Simulation summary

Q: What does PBEsol give for La3RuAl2O9 [P4/mmm]?
A: The E$_{form}$ is -3.0 eV/atom.

Q: What does PBEsol give for layered perovskite LiLaNb$_2$O$_7$ [I$\bar{4}$m2, #119]?
A: The E$_{form}$ is -2.9 eV/atom.

Q: What does TPSS give for orthorhombic TaNbO$_4$ [Cmmm, #65] (remark: doubtful: it includes the strain energy of another functional's geometry)?
A: The E$_{form}$ is -2.6 eV/atom.

Q: What does r2SCAN give for tetragonal NbWO$_5$ [I4mm, #107] (remark: doubtful: it includes the strain energy of another functional's geometry)?
A: The E$_{form}$ is -2.3 eV/atom.

Task: estimate the PBE+D3(BJ) result for orthorhombic TaVW$_2$S$_8$ [Pmm2, #25].
Answer: E$_{form}$ -1.0 eV/atom

Q: What does AM05 give for hexagonal MnPtGe [P6$_3$/mmc, #194] (remark: doubtful: it includes the strain energy of another functional's geometry)?
A: The E$_{form}$ is -0.2 eV/atom.

Task: estimate the r2SCAN+SOC result for tetragonal Hf$_2$CN [P4/mmm, #123] (remark: doubtful: it includes the strain energy of another functional's geometry).
Answer: E$_{form}$ -1.6 eV/atom

Q: What does optB88-vdW give for tetragonal KBiTi$_2$O$_6$ [P4/mmm, #123] (remark: doubtful: it includes the strain energy of another functional's geometry)?
A: The E$_{form}$ is -2.7 eV/atom.

Task: estimate the LDA result for monoclinic SiGe$_5$P$_8$ [Pm, #6].
Answer: E$_{form}$ 0.3 eV/atom

Q: What does SCAN give for hexagonal CoAg [P6$_3$/mmc, #194] (magnetic ordering: ferromagnetic) (remark: doubtful: it includes the strain energy of another functional's geometry)?
A: The E$_{form}$ is 0.4 eV/atom.

Q: What does PBE give for trigonal Co$_2$GaAl$_2$ [P3m1, #156]?
A: The E$_{form}$ is -0.4 eV/atom.

Q: What does PBEsol give for KTlI2 [P-3m1]?
A: The E$_{form}$ is -1.2 eV/atom.

Task: estimate the r2SCAN result for tetragonal Ca$_2$TiNbO$_6$ [P4/mmm, #123].
Answer: E$_{form}$ -3.2 eV/atom

Q: What does PBEsol give for Ni3Hg2Ga [P4/mmm]?
A: The E$_{form}$ is -0.1 eV/atom.

Q: What does PBE give for SrGa2Zn2 [Imm2]?
A: The E$_{form}$ is -0.4 eV/atom.

Task: estimate the r2SCAN result for MoAu7 [Im-3m].
Answer: E$_{form}$ 0.2 eV/atom

Task: estimate the PBE result for orthorhombic HoVB$_3$C [Pbam, #55].
Answer: E$_{form}$ -0.6 eV/atom

Q: What does PBE give for tetragonal In$_2$AsSb [P$\bar{4}$m2, #115]?
A: The E$_{form}$ is -0.2 eV/atom.

Task: estimate the LDA result for CdZnSeTe [R3m] (remark: doubtful: it includes the strain energy of another functional's geometry).
Answer: E$_{form}$ -0.3 eV/atom

Task: estimate the r2SCAN result for orthorhombic InCuO [Cmme, #67] (remark: doubtful: it includes the strain energy of another functional's geometry).
Answer: E$_{form}$ -0.6 eV/atom

Task: estimate the PBEsol result for orthorhombic NbWV$_2$Ge$_8$ [Pmmm, #47].
Answer: E$_{form}$ -0.2 eV/atom

Q: What does r2SCAN give for Pb2SnTiS6 [Pm] (remark: doubtful: it includes the strain energy of another functional's geometry)?
A: The E$_{form}$ is -0.8 eV/atom.

Measurements on WO3 (Pm-3m) find a formation enthalpy of -843 kJ/mol (ReO3 type).
Task: estimate the rSCAN result for ReO3-type WO$_3$ (remark: doubtful: it includes the strain energy of another functional's geometry).
Answer: E$_{form}$ -2.2 eV/atom

Task: estimate the PBE result for cubic In$_3$GaAs$_4$ [P$\bar{4}$3m, #215].
Answer: E$_{form}$ -0.3 eV/atom

Q: What does PBEsol give for orthorhombic TeGeO$_4$ [Cmmm, #65]?
A: The E$_{form}$ is -1.2 eV/atom.

Task: estimate the LDA result for ZrCr2MoN4 [P3m1] (remark: not the ground state; doubtful: it includes the strain energy of another functional's geometry).
Answer: E$_{form}$ -0.9 eV/atom

Task: estimate the LDA result for GaSbO4 [P3121].
Answer: E$_{form}$ -1.7 eV/atom

Experiment gives ThRu2 (Fd-3m) a formation enthalpy of -86.5 kJ/mol, or -0.299 eV per atom (give or take 0.017, by direct synthesis calorimetry).
Task: estimate the PBEsol result for MgCu2-type ThRu$_2$.
Answer: E$_{form}$ -0.3 eV/atom

Task: estimate the PBEsol result for rhombohedral CoRuCu$_4$ [R$\bar{3}$m, #166].
Answer: E$_{form}$ 0.9 eV/atom

Task: estimate the PW91 result for orthorhombic AsTaS$_4$ [Cmmm, #65] (remark: doubtful: it includes the strain energy of another functional's geometry).
Answer: E$_{form}$ -0.4 eV/atom

Task: estimate the r2SCAN result for rhombohedral MgCdW$_2$O$_6$ [R3, #146] (remark: doubtful: it includes the strain energy of another functional's geometry).
Answer: E$_{form}$ -1.9 eV/atom

Q: What does PBE+D3(BJ) give for monoclinic AuGaCl$_4$ [C2/m, #12]?
A: The E$_{form}$ is -0.7 eV/atom.